A Ti dopant on a Hf site (next to 6 C) in Hf<sub>4</sub>C<sub>3</sub>N (Pm-3m) (1 in 16) was studied in DFT (PBE), where its density of states within about 0.4 eV of the Fermi level equals 0.198 states/eV per atom.
In the lab, HfSe2 (P-3m1) shows a band gap of 1.1 eV. Within PBE+D3(BJ), 1T-hafnium(IV) selenide (P-3m1) is found to have a calculated band gap of 0.27 eV.